DFT results

When Ta substituting for W (site 2 of 2) in NbW2ReS8 in Pmm2 (1 in 4) is calculated with r2SCAN+rVV10, the D(E) averaged from about 0.4 eV below to about 0.4 eV above E_F is 0.355 states/eV per atom.

We ran DFT (PBE) on the (11-20) surface of hexagonal CoSe in P63/mmc, hexagonal (7.1 Å film) and found that its WF is 4.48 eV.

We ran EAM (force field) on hexagonal CuAl in P-6m2, hexagonal and found that its average volume per atom is 12.8 Å3/atom. Experiment gives CuAl (C2/m) a volume of 14.03 Å³/atom (diffraction).

When the (110) surface of GaAs (6.1 Å film) is calculated with SCAN, the EA is 4.71 eV. Experimentally, it has an electron affinity of 4.07 eV (single crystal, (110) face, photoelectric threshold minus gap).

We ran vdW-DF2 on orthorhombic NbVO5 in Pmc21, orthorhombic (remark: doubtful: it relaxed to a cell whose proportions differ from the given one's by over 8%) and found that its average volume per atom is 15.8 Å3/atom.

We ran DFT (r2SCAN) on wurtzite MgTe and found that its average volume per atom is 33.7 Å3/atom. Experimentally, MgTe (P63mc) has a volume of 33.00 Å³/atom (diffraction).

When the (100) surface of monoclinic BaSeS3 in P21/m, monoclinic (16.3 Å film) is calculated with LAK, the EA is 3.42 eV.

When the (110) surface of B2 RuZr (4.6 Å film) is calculated with MACE-MPA-0 (machine-learned potential), the E_surf is 1.80 J/m2.